In the lab, TiO2 (P42/mnm) shows a volume of 10.39 Å³/atom (300 K, diffraction). Within rigid-ion Morse (force field), TiO$_{2}$ (titanium dioxide) (space group P6$_{3}$/mmc) is found to have a volume of 23.3 Å³/atom.
When MnP (Pnma) is measured, the volume is 12.34 Å³/atom (diffraction). Within DFT (PBE), orthorhombic manganese phosphide is found to have a volume of 12.1 Å³/atom.
Within PBE+D3(BJ), Bi$_{2}$Sb$_{2}$Se$_{3}$Te$_{3}$ (space group C2/m) is found to have a volume of 29.8 Å³/atom.
Within PET-OMAD-S (machine-learned potential), Ca2GaSb (space group Amm2) is found to have a volume of 26.9 Å³/atom.
Within PBE+D3(BJ), Bi$_{3}$SbO$_{4}$Br$_{4}$ (space group I4mm) is found to have a volume of 20.7 Å³/atom.
Within DFT (r2SCAN), Pt$_{3}$Ag$_{2}$ (space group C2/m) is found to have a volume of 16.0 Å³/atom.
Within DFT (r2SCAN), Al3InSb4 (space group P-43m) is found to have a volume of 30.8 Å³/atom.
LaLuO$_{3}$ (lanthanum lutetium oxide) (space group P3m1) was studied in DFT (PBE), where its volume equals 14.7 Å³/atom.
Experiment gives PbS (Fm-3m) a volume of 25.91 Å³/atom (150 K, diffraction). Within DFT (PBE), rock salt lead sulfide is found to have a volume of 27.5 Å³/atom.
MnFe$_{4}$B$_{2}$Si (space group I4/mcm) was studied in PET-OMat-S (machine-learned potential), where its volume equals 9.7 Å³/atom.
Measurements on Ti (P63/mmc) find a volume of 17.66 Å³/atom (diffraction). α-titanium (space group P6$_{3}$/mmc) was studied in MEAM (force field), where its volume equals 17.4 Å³/atom.
VSbO$_{5}$ (space group Pm) was studied in DFT (LDA), where its volume equals 12.4 Å³/atom.
Within DFT (PBE), Zn$_{2}$SnGeN$_{4}$ (space group Pc) is found to have a volume of 12.8 Å³/atom.
TiAs (titanium arsenide) (space group P6$_{3}$/mmc) was studied in DFT (PBE), where its volume equals 17.5 Å³/atom.
ordered Sn0.5Ge0.5TiO4 (space group Pmmm, #47) was studied in DFT (r2SCAN), where its volume equals 10.6 Å³/atom.
When SnCu (P63/mmc) is measured, the volume is 19.33 Å³/atom (diffraction). NiAs-type SnCu was studied in DFT (PBEsol), where its volume equals 18.3 Å³/atom.
Within r2SCAN+D3(BJ), rock salt magnesium selenide is found to have a volume of 20.0 Å³/atom.
TiGeO$_{4}$ (space group Pmn2$_{1}$) was studied in rigid-ion Morse (force field), where its volume equals 9.9 Å³/atom.
VPd$_{3}$Ni$_{2}$Si$_{3}$ (space group Amm2) was studied in DFT (PBEsol), where its volume equals 12.9 Å³/atom.
Li$_{4}$CaB$_{2}$O$_{6}$ (space group Pnnm) was studied in MACE-MPA-0+D3(BJ) (machine-learned potential), where its volume equals 10.0 Å³/atom.
Within MACE-MPA-0 (machine-learned potential), NbMo$_{2}$ (space group P$\bar{3}$m1) is found to have a volume of 16.5 Å³/atom.
HgCd$_{2}$S$_{2}$Se (space group P3m1) was studied in MACE-MPA-0 (machine-learned potential), where its volume equals 27.9 Å³/atom.
Within DFT (PBEsol), Ni$_{2}$Al$_{5}$ (space group C2/m) is found to have a volume of 13.8 Å³/atom.
Within MACE-MPA-0 (machine-learned potential), TlGaAl2 (space group P2/m) is found to have a volume of 21.2 Å³/atom.